compound & symmetry & case & functional & calculated band gap [eV] & lab value \\
\hline
Co & I4/mmm & - & PBEsol & 0.00 & Co (phase not stated): band gap 0 eV (a metal, no gap) \\
Hf$_{2}$SrBaO$_{6}$ & Amm2 & - & PBE0 & 6.01 & - \\
HfO2 & P42/nmc & +1.2% uniaxial strain along [001] & LDA & 4.46 & unstrained HfO2 (P21/c): band gap 5.9 eV \\
BaGe$_6$N$_8$ & Imm2 & - & r2SCAN & 3.42 & - \\
HgZn$_3$Se$_4$ & P3m1 & - & PBE & 0.15 & - \\
RuPd$_4$AlI$_2$ & - & sheet & PBE & 0.00 & - \\
HfSSe & - & sheet, in-plane strain: +0.5%, biaxial & r2SCAN & 1.30 & - \\
GaB$_2$N$_3$ & Imm2 & - & LDA & 2.87 & - \\